DFT results

Crystal & Symmetry & Theory & Remark & Static relative permittivity & observed \\
\hline
åkermanite (Ca$_2$MgO$_7$Si$_2$) & - & HSEsol & - & 11.2 & static permittivity 7.97 (along c, two-terminal capacitance at 1 MHz) \\
cubic Ag$_2$MoO$_4$ & - & r2SCAN meta-GGA & - & 10.0 & static permittivity 8.08 (ceramic, microwave frequency, sintered at 450 °C) \\
1:2 ordered perovskite Ba$_3$MgNb$_2$O$_9$ & - & HSE06+D3 & - & 32.6 & static permittivity 32 (microwave measurement) \\
B$_2$Bi$_4$O$_9$ & #14 & r²SCAN+D4 & - & 40.0 & - \\
tetragonal BaO$_4$W & - & revPBE & - & 10.9 & static permittivity 8.4 (powder, microwave permittivity measurement) \\
Na$_2$O$_7$W$_2$ & #64 & DFT (PBE) & - & 9.5 & static permittivity 8.1 (ceramic, microwave frequency) \\
chalcopyrite AgGaS2 & I-42d & PBE0 & - & 8.4 & static permittivity 8.37 (chalcopyrite) \\
rutile ZnF2 & P42/mnm & HSEsol & - & 7.4 & - \\
B4C & Cm & HSE06 hybrid DFT & - & 7.6 & B4C (rhombohedral, R-3m): static permittivity 10 \\
trirutile-type NiO$_6$Ta$_2$ & - & PBEsol+U & on the crystal relaxed again in that, with a U of 6.2 eV on Ni & 30.6 & static permittivity 25 (ceramic, microwave frequency) \\
TbFeO3 & Pnma & PBEsol+U & on the crystal relaxed again in that, with a U of 3.5 eV on Fe & 26.6 & static permittivity 20.5 (orthorhombic perovskite, single crystal, along a, 300 K, infrared reflectivity fit) \\
rock-salt BrNa & - & HSEsol & - & 6.3 & static permittivity 6.5 (single crystal, 293 K, at 1 kHz) \\
rock-salt NaF & Fm-3m & PBE0 & - & 5.2 & static permittivity 4.96 (bulk) \\
layered perovskite Nb$_2$O$_7$Sr$_2$ & #36 & r²SCAN+D4 & - & 46.0 & static permittivity 48 (at 10 kHz) \\
chalcopyrite CuGaS$_2$ & #122 & RPBE & - & 11.8 & static permittivity 7.6 \\
chalcopyrite As$_2$CdSi & - & DFT (PBE) & - & 17.0 & - \\